Calculated properties

1. rhombohedral Mn2NiMoO6 in R3: DFT-r2SCAN (remark: doubtful) volume per atom 10.3 Å3/atom
2. MgCdTe2 in Amm2, +3% uniaxial strain along [010]: optB88-vdW theoretical minimum direct energy gap 1.193 eV
3. rhombohedral Cs3MoO3H3 in R3: HSEsol theoretical minimum direct energy gap 4.046 eV
4. monoclinic ordered Zr0.25Ti0.75O2 in Pm, +2.4% uniaxial strain along [010]: DD-RSH-CAM theoretical minimum direct energy gap 5.181 eV
5. BaNiBiO6 in P312: DFT-r2SCAN N(E) within ~0.2 eV of E_F 0.839 states/eV per atom, near-E_F spin polarization -97.41 %, largest atomic spin magnetic moment 0.130 μB
6. rhombohedral ordered Hg0.4Zn0.6Te in R3m: PET-MAD-S 1.6 (machine-learned potential) C44 17.04 GPa, ν_VRH 0.309, polycrystalline longitudinal sound velocity 3.227 km s⁻¹, transverse elastic wave velocity in the polycrystal 1.695 km s⁻¹, Debye temperature derived from elastic moduli 179.2 K
7. Mg6SSeTe4 in P3m1, +3.38% shear strain between [0001] and [11-20]: SCAN0 theoretical energy band gap 3.62 eV
8. Si13C in I-4m2, on the lattice of Ge13C: BEEF-vdW theoretical minimum direct energy gap 0.273 eV
9. hexagonal Na3Ba3Sb2Bi in P-62m, at 3 GPa: PET-OMat-S (machine-learned potential) volume per atom 33.2 Å3/atom
10. rhombohedral Sc4PtNi2Al in R-3m: MACE-MPA-0 (machine-learned potential) (remark: without LO-TO splitting) highest phonon wavenumber at q = 0 (without LO–TO splitting) 283 cm-1
11. cubic FeSi in Pm-3m, -1.5% uniaxial strain along [001]: DFT-HSE06 N(E) within ~0.2 eV of E_F 0.049 states/eV per atom, strain energy 3.827 meV per atom, stress along the uniaxial loading direction (positive for tension) -8.313 GPa
12. cubic PtLi7 in Fm-3m, +3% biaxial strain in the (001) plane, other dimensions held: DFT-r2SCAN mean NN distance 2.840 Å, minimum distance from Li to its nearest neighbors 2.840 Å, largest Li–ligand distance in the first coordination shell 2.882 Å
13. cubic Sr3CdO4 in Pm-3m: MACE-MPA-0 (machine-learned potential) polycrystalline longitudinal sound velocity 5.579 km s⁻¹, transverse elastic wave velocity in the polycrystal 3.333 km s⁻¹, Debye temperature derived from elastic moduli 431.1 K
14. monoclinic TiPtS2Se2 in Pm: HSE06+D3(BJ) theoretical energy band gap 0.84 eV
15. TaRhCo2 in P4/mmm: DFT-PBEsol volume per atom 12.5 Å3/atom
16. La5LuSb6 in C2/m: DFT-PBEsol ΔH_f -1.20 eV atom⁻¹
17. rhombohedral ReF6 in R-3: PBEsol+SOC net spin moment 0.10 Bohr magnetons per atom
18. ScRhCoSi2 in C2, +0.5% uniaxial strain along [100]: DFT-PBEsol N(E) within ~0.4 eV of E_F 0.517 states/eV per atom, strain energy 0.302 meV per atom, stress along the uniaxial loading direction (positive for tension) 1.304 GPa
19. Ruddlesden-Popper Ba2ZrO4 in I4/mmm, +4.5% shear strain between [001] and [100]: vdW-DF2 strain energy 5.190 meV per atom, stress in shear 2.049 GPa
20. orthorhombic Mg3RuPd2InPb2 in Amm2, on the lattice of Mg3RuPd2InGe2: PET-MAD-S 1.6 (machine-learned potential) Hill shear modulus 48.00 GPa, VRH Young's modulus 131.1 GPa, ν_VRH 0.366, polycrystalline longitudinal sound velocity 4.740 km s⁻¹, transverse elastic wave velocity in the polycrystal 2.181 km s⁻¹, Debye temperature derived from elastic moduli 285.9 K
21. tetragonal ordered Cd0.8Zn0.2Se in I-4, -1.2% biaxial strain in the (001) plane: DFT-r2SCAN volume per atom 27.3 Å3/atom
22. rhombohedral CaHfO3 in R-3: MACE-MPA-0 (machine-learned potential) volume per atom 13.8 Å3/atom
23. orthorhombic Ni2BiSbO8 in Imm2: DFT-r2SCAN N(E) within ~0.4 eV of E_F 0.109 states/eV per atom, near-E_F spin polarization 94.72 %, largest atomic spin magnetic moment 1.052 μB
24. trigonal Nb2MoReS8 in P3m1: DFT-HSE06 N(E) within ~0.4 eV of E_F 0.242 states/eV per atom, near-E_F spin polarization -16.28 %, largest atomic spin magnetic moment 0.589 μB
25. cubic MoPt3 in Pm-3m, -1.5% biaxial strain in the (001) plane: SevenNet-0 (machine-learned potential) strain energy 3.633 meV per atom, half-trace of the in-plane stress tensor (compression negative) -2.544 GPa
26. orthorhombic InB3N3P in Amm2: GFN1-xTB (tight binding) volume per atom 15.6 Å3/atom
27. WCo5 in Cmmm, -1.2% biaxial strain in the (001) plane: EAM (force field) (remark: doubtful: it relaxed to a cell whose proportions differ from the given one's by over 8%) volume per atom 11.9 Å3/atom
28. tetragonal FeNi5As in P4/mmm: PET-OMat-S (machine-learned potential) bulk modulus K 171 GPa
29. hexagonal ZnPbTi4N2 in P-6m2: r2SCAN-L N(E) within ~0.2 eV of E_F 0.616 states/eV per atom
30. hexagonal ZnTe in P6422, at 8 GPa: DFT-r2SCAN volume per atom 23.1 Å3/atom [lab value: ZnTe (F-43m) at ambient pressure: volume = 28.08 Å³/atom (diffraction)]
31. hexagonal NaICl2 in P63/mmc: DFT-HSE06 ΔH_f -1.06 eV atom⁻¹
32. monoclinic Fe4Pt3Ag2 in C2/m: DFT-HSE06 N(E) within ~0.2 eV of E_F 0.213 states/eV per atom, near-E_F spin polarization 5.13 %, largest atomic spin magnetic moment 3.408 μB